SmRhIn5 (P4/mmm): calculated and measured properties

Lattice constant c
- calculated, DFT-PBEsol: 7.466 Å
- expt.: 7.459 Å (single crystal, single-crystal X-ray diffraction)

Lattice constant a
- calculated, DFT-PBEsol: 4.618 Å
- expt.: 4.614 Å (single crystal, single-crystal X-ray diffraction)